Computed values

We ran PET-OMAD-S (machine-learned potential) on karrooite (magnesium dititanate) [Cmcm] (+2% biaxial strain in the (100) plane, other dimensions held) and found that its energy relative to the unstrained structure is 9.772 meV per atom and its half-trace of the in-plane stress tensor (compression negative) is 6.600 GPa.
We ran DFT (LDA) on MgHgO2 [Amm2] (remark: doubtful: it includes the strain energy of another functional's geometry) and found that its E_form is -1.7 eV/atom.
We ran DFT (r2SCAN) on HfZr2CN2 [C2] and found that its calculated VBM–CBM gap is 0.0 eV.
When BaCaMn2O6 [P4/mmm] is calculated with DFT-PBE (remark: not the ground state; doubtful), the density of states N(E) averaged over approximately E_F ± 0.2 eV is 0.264 states/eV per atom and the near-E_F spin polarization is 93.91 %.
We ran DFT (LDA) on WC-type hafnium mononitride and found that its density of states N(E) averaged over approximately E_F ± 0.2 eV is 0.719 states/eV per atom, its Fermi velocity averaged over the Fermi surface is 3.578 10⁵ m/s and its total energy with respect to the NaCl-type structure is 408.2 meV per atom.
When MgBi2TiO6 [R3] (+0.8% biaxial strain in the (0001) plane) is calculated with DFT (LDA), the m_e* is 0.89 m_e.
When a sheet of cadmium(II) bromide (CdBr2) (on the lattice of CdCl2) is calculated with rSCAN, the m_e* is 0.38 m_e.
When PdNiGeSi [Pm] is calculated with DFT (r2SCAN), the E_form is -0.4 eV/atom.
When TiO2-II [Pbcn] is calculated with WC, the calculated VBM–CBM gap is 2.7 eV. Experimentally, TiO2 (Pbcn) has a band gap of 3.18 eV (powder, nanostructure, valence-loss EELS and UV-VIS diffuse reflectance).
When Ta2O5 [Cm] is calculated with DFT (r2SCAN), the E_form is -3.1 eV/atom. Experiment gives Ta2O5 (phase not stated) a formation enthalpy of -2090 kJ/mol (298 K).
When Fe4HgPb [P-6m2] is calculated with DFT-PBEsol, the E_form is 0.5 eV/atom.
We ran DFT (r2SCAN) on NbRe [Cmmm] and found that its volume is 16 A^3/atom.
When wurtzite boron phosphide is calculated with PET-OMat-S (machine-learned potential), the C44 is 137.2 GPa.
We ran EAM (force field) on Co2AgCu [P-6m2] and found that its volume is 13 A^3/atom.
We ran LAK on a sheet of WMoS4 (-1% uniaxial strain along a shortest lattice vector) and found that its electron affinity is 4.0 eV.
When murashkoite (iron monophosphide) is calculated with DFT-PBEsol (remark: doubtful), the density of states N(E) averaged over approximately E_F ± 0.2 eV is 0.266 states/eV per atom.